Computed values

r²SCAN predicts that GdZn3As3 in P63/mmc has a theoretical least direct gap of 0.41 eV.
HSE predicts that PuZnPO in R-3m has a theoretical least direct gap of 1.58 eV.
r²SCAN predicts that BaSr<sub>4</sub>Cu<sub>2</sub>N<sub>4</sub> in P4/ncc, #130 has a theoretical least direct gap of 0.16 eV.
HSE gives C<sub>8</sub>H<sub>14</sub>O<sub>8</sub> in P-1, #2 a theoretical least direct gap of 6.85 eV and a theoretical band gap with spin-orbit coupling of 6.83 eV.
HSE gives Cs<sub>2</sub>MnInCl<sub>6</sub> in R-3m, #166 a theoretical least direct gap of 1.71 eV.
HSE gives RbLiSO4 in P21/c a theoretical least direct gap of 7.27 eV and a theoretical band gap with spin-orbit coupling of 7.21 eV.
HSE gives C<sub>10</sub>H<sub>8</sub>N<sub>6</sub> in P2<sub>1</sub>/c, #14 a theoretical least direct gap of 4.18 eV and a theoretical band gap with spin-orbit coupling of 3.85 eV.
HSE predicts that FrYbCl<sub>3</sub> in Pm-3m, #221 has a theoretical least direct gap of 2.90 eV, a theoretical band gap with spin-orbit coupling of 2.26 eV and a theoretical least direct gap with spin-orbit coupling of 2.26 eV.
r2SCAN+rVV10 gives NaTl<sub>2</sub>SbBr<sub>6</sub> in P2<sub>1</sub>/c, #14 a theoretical least direct gap of 3.06 eV and a theoretical band gap with spin-orbit coupling of 2.73 eV.
HSE predicts that LiMnIn<sub>2</sub>Cl<sub>5</sub> in Cmc2<sub>1</sub>, #36 has a theoretical least direct gap of 2.59 eV.
HSE predicts that Sr4ScMoO8 in P2/m has a theoretical least direct gap of 1.13 eV.
HSE gives Ca<sub>2</sub>HfS<sub>4</sub> in Pbam, #55 a theoretical least direct gap of 2.35 eV, a theoretical band gap with spin-orbit coupling of 2.34 eV and a theoretical least direct gap with spin-orbit coupling of 2.34 eV.
HSE predicts that Ce3AgSiS7 in P63 has a theoretical least direct gap of 2.89 eV.
When GeO2 (rutile, P42/mnm) is measured, the band gap is 4.68 eV (10 K, optical absorption) and the band gap is 4.68 eV. HSE gives cristobalite-type GeO<sub>2</sub> in P4<sub>1</sub>2<sub>1</sub>2, #92 a theoretical least direct gap of 5.45 eV and a theoretical band gap with spin-orbit coupling of 5.45 eV.
HSE predicts that NbPS6 in I41/acd has a theoretical least direct gap of 1.27 eV and a theoretical band gap with spin-orbit coupling of 1.28 eV.
Experimentally, AlSb (phase not stated) has a smallest direct gap of 2.2 eV (77 K) and a band gap of 1.6 eV (indirect, conduction minimum near X). r2SCAN+rVV10 gives wurtzite AlSb in P6<sub>3</sub>mc, #186 a theoretical least direct gap of 1.41 eV and a theoretical band gap with spin-orbit coupling of 1.17 eV.
HSE gives Rb3CeF8 in I4/mmm a theoretical least direct gap of 0.43 eV.
HSE predicts that K<sub>3</sub>Cd<sub>2</sub>PuO<sub>6</sub> in C2/m, #12 has a theoretical least direct gap of 2.97 eV.
HSE gives CaAg<sub>2</sub>F<sub>8</sub> in C2/c, #15 a theoretical least direct gap of 3.51 eV and a theoretical band gap with spin-orbit coupling of 3.48 eV.
r2SCAN+rVV10 gives Cs<sub>3</sub>NdAc<sub>2</sub>Te<sub>6</sub> in C2/m, #12 (remark: 4f levels left out) a theoretical least direct gap of 2.24 eV, a theoretical band gap with spin-orbit coupling of 1.64 eV and a theoretical least direct gap with spin-orbit coupling of 2.06 eV.
HSE predicts that La4MnSe7 in Cm has a theoretical least direct gap of 1.79 eV.
r2SCAN+U gives Na<sub>2</sub>MnCr<sub>2</sub>O<sub>6</sub> in C2/m, #12 a theoretical least direct gap of 2.12 eV.
r²SCAN gives NaYP4O12 in P2_1/c a theoretical least direct gap of 6.54 eV.
HSE predicts that C<sub>40</sub>H<sub>24</sub>N<sub>2</sub>Ni<sub>2</sub>O<sub>10</sub> in P-1, #2 has a theoretical least direct gap of 3.63 eV.
r2SCAN+rVV10 gives LiGe<sub>3</sub>SbTe<sub>5</sub> in R3m, #160 a theoretical least direct gap of 0.85 eV and a theoretical band gap with spin-orbit coupling of 0.50 eV.
HSE predicts that YMoN<sub>3</sub> in P2<sub>1</sub>/m, #11 has a theoretical least direct gap of 1.86 eV and a theoretical band gap with spin-orbit coupling of 1.82 eV.
HSE gives Rb<sub>2</sub>Sr<sub>2</sub>NpO<sub>6</sub> in C2/m, #12 a theoretical least direct gap of 4.34 eV.
Experiment gives TaIrSn (F-43m) a smallest direct gap of 2.4 eV (powder, diffuse reflectance) and an optical gap of 2.4 eV (diffuse reflectance). r²SCAN predicts that TaIrSn in F-43m, #216 has a theoretical least direct gap of 1.86 eV and a theoretical band gap with spin-orbit coupling of 1.11 eV.
HSE gives Ba<sub>2</sub>Bi<sub>2</sub>CuMgF<sub>14</sub> in C2/c, #15 a theoretical least direct gap of 4.80 eV and a theoretical band gap with spin-orbit coupling of 4.76 eV.
HSE gives Na<sub>2</sub>CrVSe<sub>4</sub> in P2/m, #10 a theoretical least direct gap of 1.05 eV.
HSE predicts that Sb<sub>2</sub>(PO<sub>4</sub>)<sub>3</sub> in R-3, #148 has a theoretical least direct gap of 3.11 eV and a theoretical band gap with spin-orbit coupling of 1.22 eV.
HSE predicts that Na<sub>2</sub>PtF<sub>6</sub> in P4<sub>2</sub>/mnm, #136 has a theoretical least direct gap of 4.93 eV, a theoretical band gap with spin-orbit coupling of 4.75 eV and a theoretical least direct gap with spin-orbit coupling of 4.75 eV.